Simulation summary

| formula | symmetry | functional | result | lab value |
|---|---|---|---|---|
| Ge2ClF3 | P213 | r2SCAN+rVV10 | calculated energy band gap 4.21 eV | - |
| Ba₂SiTe₂S₂ | No. 11 | r2SCAN+rVV10 | atomic volume 31.4 Å³ per atom | - |
| CaCoSi₂ | No. 166 | DFT-r2SCAN | ΔE_f -0.49 eV/atom | - |
| Li₅CuO₄ | No. 12 | DFT-r2SCAN | ΔE_f -1.73 eV/atom | - |
| Pd15CuBeBi7 | P1 | DFT-r2SCAN | volumetric mass density 12.02 g/cm³; signed distance to the hull of all other phases (positive above) 86 meV/atom; cohesive energy of the solid 3.75 eV/atom; density of states at the Fermi energy 0.36 per eV per atom | - |
| KCuZrSe₃ | No. 63 | DFT-HSE06 | calculated minimum vertical gap between the valence and conduction bands 1.04 eV; calculated band gap with SOC 0.98 eV; volumetric mass density 4.85 g/cm³; signed distance to the hull of all other phases (positive above) -47 meV/atom | band gap = 0.9 eV (powder, diffuse reflectance) |
| Li₂CoN | No. 12 | DFT-r2SCAN | ΔE_f -0.34 eV/atom | - |
| Ga₃AsSe₃ | No. 25 | r2SCAN+rVV10 | atomic volume 24.2 Å³ per atom | - |